| formula | symmetry | system | theory | remark | result | lab value |
|---|---|---|---|---|---|---|
| Ba3(AsO4)2 | R-3m | - | HSE06 | - | theoretical E_g^dir 6.57 eV; theoretical band gap with SOC 6.35 eV | - |
| Sc3Zn2Al(100) surface | Cmmm | - | r2SCAN+rVV10 | - | surface energy 1.56 J/m² | - |
| Sb4Te3S3 | Pmc21 | - | HSE06+D3 | - | E_form -0.17 eV per atom | - |
| HoRhGe | Pnma | - | r²SCAN | - | shear modulus 61 GPa; Young's modulus 158 GPa | - |
| ScRhH3 | Cmcm | - | r²SCAN | - | calculated density 5.77 g/cm3; decomposition energy (negative if stable) -75 meV/atom; crystal binding energy relative to isolated atoms 3.92 eV per atom; N(E_F) 0.12 per eV per atom | - |
| Pt7CdSi2 | I4/mmm | - | r²SCAN | - | λ⟨ω²⟩ 77.4 meV²; logarithmic average phonon frequency ω_log in r2SCAN 12.0 meV | - |
| Sr3AlO4F | I4/mcm | - | HSE06 | - | theoretical E_g^dir 6.30 eV; theoretical band gap with SOC 5.91 eV; calculated density 4.86 g/cm3; decomposition energy (negative if stable) 2 meV/atom | - |
| LuAl3C3 | P63/mmc | - | r2SCAN's bands fitted to HSE06's (with spin-orbit coupling) | - | SOC-included HSE06 gap of the input bands 0.69 eV | - |
| CsSmMnSe3 | Cmcm | - | r²SCAN | - | calculated density 4.96 g/cm3; decomposition energy (negative if stable) -10 meV/atom | - |
| chalcopyrite CuGaTe2 | I-42d | temperature: 300, bands: hse06, carriers: electrons, doping: 19 | strained cells' levels (r2SCAN, without spin-orbit coupling) | - | conduction-band deformation potential 7.0 eV | - |
| Fe2MnAl | I4/mmm | - | phonons alone in PBEsol, with the spins held in order, at 300 K | relaxed again into space group I4/mmm | electron MFP for e-ph scattering ℓ_e-ph(300 K) 1.0 nm; intrinsic (phonon-limited) resistivity ρ at 300 K 192.84 μΩ-cm | - |
| pyrochlore Y2Hf2O7 | - | - | r2SCAN0 | - | V/N 12.8 Å³/atom | - |
| CuBe2GaTe4 | I-42m | - | r2SCANh | - | theoretical E_gap 1.63 eV | - |
| Ba3Al3N5 | P-1 | - | Boltzmann equation in r2SCAN | - | relative coherence contribution to the lattice thermal conductivity at 300 K (BTE, r2SCAN) 7.80 %; r2SCAN Boltzmann-transport lattice thermal conductivity anisotropy (highest/lowest direction) at 300 K 1.28; minimum over directions of the r2SCAN lattice thermal conductivity (LTC) at 300 K 3.81 W/m-K; mean fractional phonon linewidth at T = 300 K from r²SCAN Boltzmann transport calculations 1.33 %; average κ_L at 300 K (BTE, r2SCAN) 4.35 W/m-K | - |
| Zr2Fe2Ni5(130) surface | C2/m | - | r²SCAN | - | electron work function 4.07 eV | - |
| antiperovskite Ca3BiN | - | - | perturbation theory (r2SCAN) | - | ion-clamped dielectric constant passed to AMSET 9.7 | - |
| Sm3NiSi2(101) surface | Pnma | - | r²SCAN | - | surface energy 0.96 J/m² | - |
| Ca2Pd6P3 | P-62m | - | r²SCAN | - | net magnetic moment μ 0.00 μB per atom | - |
| CsIn5S8(201) surface | C2/m | - | r2SCAN+rVV10 | - | ionization potential (IP) 5.36 eV | - |
| O3-NaCrO2 | R-3m | - | Meep, on r2SCAN+U with the gap of HSE06 | - | WGP ER (λ = 193 nm) 7.6 dB; WGP transmission T (λ = 193 nm) 56 % | - |
| HfMoN2 | P63/mmc | - | HSE06 | - | net magnetic moment μ 0.25 μB per atom | - |
| PtVO4 | I41md | - | r2SCAN+DMFT at 600 K with no U on the anions, paramagnetic, at long wavelengths | - | long-wavelength refractive index from DMFT 3.701 | - |
| C14 ScFe2 | P63/mmc | - | r2SCAN, for the best-conducting or the mean polarisation | above a zero of ε1 at 0.45 eV that is too damped to count | E_pl of the lowest plasmon mode (best-conducting or average polarization) 9.03 eV | - |
| SrHgSn | P63/mmc | - | r2SCAN+rVV10 | - | incompressibility 41 GPa | - |
| La5SbTe4 | I4/mmm | - | r2SCAN+rVV10 | - | incompressibility 60 GPa | - |
| sulvanite-type Cu3TaS4 | - | - | HSE06 | - | theoretical E_g^dir 3.44 eV | - |
| Ti5Si3N | P63/mcm | (11-22) surface | r²SCAN | - | electron work function 3.80 eV | - |
| niccolite (NiAs) | - | - | r²SCAN | - | theoretical E_gap 0.00 eV | band gap = 0 eV (niccolite, metallic, no gap) |
| BiScO4 | P2/c | - | r2SCAN, of the electrons alone, at long wavelengths | - | double refraction 0.166; refractive index 2.328 | - |
| chalcopyrite ZnSiAs2(110) surface | - | - | r2SCAN+rVV10 | - | ionization potential (IP) 5.38 eV | - |
| Co3InSn2(11-20) surface | P6/mmm | - | PBEsol | - | surface energy 1.59 J/m² | - |
| BiGaTeO6 | P312 | - | HSE06 | - | theoretical E_gap 3.67 eV | band gap = 3.49 eV (298 K, UV-vis diffuse reflectance) |